Calculated properties

Crystal, Symmetry, Case, observed, Theory, Remark, Result
Hf2Ge, "I4/mcm, tetragonal", -0.8% (110) biaxial strain, "unstrained Hf2Ge (I4/mcm): a = 6.595 Å (polycrystal, powder X-ray diffraction)", r²SCAN, -, lattice constant a 6.587 Å; lattice constant c 5.252 Å; density 12.52 g/cm³; mean distance to the nearest neighbour 2.752 Å; shortest distance from Hf to its first shell of neighbours 2.807 Å; longest distance from Hf to its first shell of neighbours 3.546 Å
C4H6O2Se2, "P-1, triclinic", -, -, r2SCAN+D3(BJ), doubtful: two programs disagree under rVV10, lattice constant a 5.517 Å
Co5In2Ni, "R3m, rhombohedral", +2% (10-10) biaxial strain, -, GGA-PBEsol, -, lattice constant a 2.705 Å; lattice constant c 49.45 Å; density 9.080 g/cm³; mean distance to the nearest neighbour 2.495 Å; shortest distance from Co to its first shell of neighbours 2.407 Å; longest distance from Co to its first shell of neighbours 2.792 Å
Ti2TaMoGeSi, "Pm, monoclinic", -, -, r²SCAN, -, lattice constant a 7.197 Å; lattice constant b 3.508 Å; lattice constant c 7.367 Å; density 8.453 g/cm³; mean distance to the nearest neighbour 2.571 Å; β of the conventional cell 90.73 °
Y2C3, I-43d, -, "a = 8.226 Å (polycrystal, powder X-ray diffraction), density = 5.09 g/cm³ (Pu2C3 type, X-ray density; prepared at 70 kbar, 1300 C, X-ray diffraction)", r²SCAN, -, lattice constant a 8.243 Å; density 5.072 g/cm³; mean distance to the nearest neighbour 1.803 Å; longest distance from Y to its first shell of neighbours 2.817 Å
In6AlGaSb8, "Amm2, orthorhombic", -, -, r²SCAN, -, lattice constant a 9.137 Å; lattice constant b 9.131 Å; lattice constant c 12.88 Å; density 5.437 g/cm³; mean distance to the nearest neighbour 2.737 Å
CH2ClI, "Pna2_1, orthorhombic", +0.5% (001) biaxial strain, "CH2ClI (Pna21): a = 7.967, b = 4.87, c = 21.351 Å (180 K, diffraction, on the paper's own axes)", r2SCAN+D3(BJ), -, lattice constant a 8.046 Å; lattice constant b 4.670 Å; lattice constant c 21.15 Å; density 2.949 g/cm³; mean distance to the nearest neighbour 1.435 Å; shortest distance from Cl to its first shell of neighbours 1.767 Å
Eu2CN2Cl2, "C2/m, monoclinic", -, "a = 9.62, b = 4.23, c = 7.222 Å (single crystal, single-crystal structure determination, on the paper's own axes)", GGA-PBEsol, -, lattice constant a 9.548 Å; lattice constant b 4.096 Å; lattice constant c 7.035 Å; density 5.068 g/cm³; mean distance to the nearest neighbour 2.085 Å; β of the conventional cell 98.77 °
Hg4SrAs2, "R-3m, rhombohedral", under uniaxial strain of -2.4% in the [11-20] direction, -, r²SCAN, -, lattice constant a 5.071 Å; lattice constant c 24.58 Å; density 9.680 g/cm³; mean distance to the nearest neighbour 2.925 Å; shortest distance from As to its first shell of neighbours 2.838 Å; longest distance from As to its first shell of neighbours 3.620 Å
Hf3Zr6Ti3Fe2Se4, P31m, -, -, r²SCAN, -, lattice constant a 7.422 Å; lattice constant c 6.922 Å; density 8.318 g/cm³; mean distance to the nearest neighbour 2.672 Å; shortest distance from Ti to its first shell of neighbours 2.795 Å; longest distance from Ti to its first shell of neighbours 3.490 Å
Ag2MnTeO6, "R3, rhombohedral", -, -, r²SCAN, -, lattice constant a 5.115 Å; lattice constant c 16.81 Å; density 6.462 g/cm³; mean distance to the nearest neighbour 2.005 Å
GeSi2O6, "C222, orthorhombic", -1.6% (001) biaxial strain, -, r²SCAN, -, lattice constant a 5.037 Å; lattice constant b 8.881 Å; lattice constant c 5.768 Å; density 2.893 g/cm³; mean distance to the nearest neighbour 1.619 Å; shortest distance from Si to its first shell of neighbours 1.602 Å